First-principles data

The (01-12) face of CdSr2O3 in P-3m1 was studied in r2SCAN+rVV10, where its valence band maximum below the vacuum level equals 4.1 eV. Within r2SCAN+U, Fe2LaSbO6 in Cmc21 is found to have a calculated electronic band gap of 2.3 eV. Within r2SCAN meta-GGA, NiCoVMg3 in F-43m is found to have a modulus of elasticity in shear of 60 GPa and a Young's modulus (Y) of 146 GPa. Pd7CoSe8 in P-4 was studied in r2SCAN meta-GGA, where its density ρ equals 7.54 g/cm^3, its E_hull (compound itself excluded from the hull) equals 37 meV per atom, its E_coh equals 3.69 eV atom⁻¹ and its density of states at the Fermi energy equals 0.06 per eV per atom. Within HSE06 hybrid DFT, Fe2AgNaS4 in P21 is found to have a calculated electronic band gap of 2.2 eV. Pd5NiTe in P4/mmm (u: 4.0, double counting: fixed, bands: pbesol, kelvin: 600) was studied in PBEsol+DMFT at 600 K with U = 4 eV and a fixed double counting, paramagnetic, where its calculated paramagnetic-phase band gap from dynamical mean-field theory equals 0.0 eV, its correlation-induced mass enhancement calculated with DMFT equals 1.73, its linear specific-heat coefficient γ (DMFT, per f.u.) equals 22.7 mJ/(mol K²), its largest long-lived local moment of the paramagnet along a single axis from dynamical mean-field theory equals 0.72 μB and its largest instantaneous local magnetic moment along one axis from DMFT equals 1.14 μB. Within r2SCAN meta-GGA, Ti4RhN3 in R-3m is found to have a density ρ of 6.40 g/cm^3, an E_hull (compound itself excluded from the hull) of 50 meV per atom, an E_coh of 6.44 eV atom⁻¹ and a density of states at the Fermi energy of 0.63 per eV per atom. Within r2SCAN meta-GGA, the (0001) face of Nb4TiTe8 in P63/mmc is found to have a surface energy of 0.5 J/m^2. Within r2SCAN meta-GGA, CuCr2V in P4mm (remark: the magnetic order is undecided) is found to have a net magnetic moment μ of 0.0 μB per atom. Within r2SCAN+U, CuMn3F8 in P1 is found to have a density ρ of 4.54 g/cm^3 and an E_hull (compound itself excluded from the hull) of 20 meV per atom. AsTeCl in P3c1 was studied in r2SCAN+rVV10, where its net magnetic moment μ equals 0.0 μB per atom. Fe5V12B2 in Cmmm was studied in r2SCAN meta-GGA, where its modulus of elasticity in shear equals 102 GPa and its Young's modulus (Y) equals 252 GPa. NiAs-type magnesium sulfide in P63/mmc was studied in HSE06 hybrid DFT, where its calculated electronic band gap equals 4.5 eV. GaLaSr2S5 in Pnma was studied in r2SCAN meta-GGA, where its V/N equals 25 Å³/atom. MgCs2Te2 in P42/mcm was studied in r2SCAN+rVV10, where its calculated electronic band gap equals 2.6 eV. Hf2NiO5 in Pc was studied in r2SCAN+U, where its E_f equals -3.2 eV atom⁻¹. Within HSE06 hybrid DFT, Zr6NS5O21F15 in P1 is found to have a calculated electronic band gap of 3.4 eV. rock-salt TiC in Fm-3m was studied in r2SCAN meta-GGA, where its density ρ equals 4.91 g/cm^3, its E_hull (compound itself excluded from the hull) equals -48 meV per atom, its E_coh equals 7.13 eV atom⁻¹ and its density of states at the Fermi energy equals 0.12 per eV per atom. Measurements on it find a density of 4.93 g/cm³ (cubic, 293 K) and a cohesive energy of 7.3 eV per atom (rock salt). Within r2SCAN+rVV10, AgCu3PO2 in P1 is found to have a V/N of 13 Å³/atom. cobalt(II) fluoride in P42/mnm was studied in r2SCAN+U, where its V/N equals 12 Å³/atom. In experiments on it, the volume is 11.68 Å³/atom (diffraction). Within r2SCAN meta-GGA, Al5BeRh6 in P4/mmm is found to have a V/N of 13 Å³/atom. Within r2SCAN meta-GGA, Ge2IrO6 in P-421m is found to have a density ρ of 8.19 g/cm^3, an E_hull (compound itself excluded from the hull) of 7 meV per atom, an E_coh of 5.07 eV atom⁻¹ and a density of states at the Fermi energy of 0.14 per eV per atom. tricopper arsenide in C2/m (no spin) was studied in r2SCAN+rVV10, where its density ρ equals 7.89 g/cm^3, its E_coh equals 3.83 eV atom⁻¹ and its density of states at the Fermi energy equals 0.227 per eV per atom. In the lab, Cu3As (hexagonal) shows a density of 8 g/cm³. Within r2SCAN meta-GGA, the (101) surface of MnB in Cmcm is found to have a surface energy of 2.5 J/m^2.